At the GW (G₀W₀@PBEsol) level, hexagonal Ga1 O3 Sc1 [P63/mmc] (keeping the ScInO3 lattice) shows a computed band gap of 2.6 eV.
At the r²SCAN level, C15 ZrZn2 shows a computed band gap of 0.0 eV. In the lab, ZrZn2 (Fd-3m) shows a band gap of 0 eV (a metal, no gap).
According to rev-vdW-DF2, monoclinic C26H10F4S4 [P21/c] (at 2 gigapascals) (remark: doubtful: the cell isn't fully relaxed) has a computed band gap of 1.8 eV.
At the HSE06+D3(BJ) level, C4H12Br2CuN20 [P4nc] shows a computed band gap of 3.3 eV.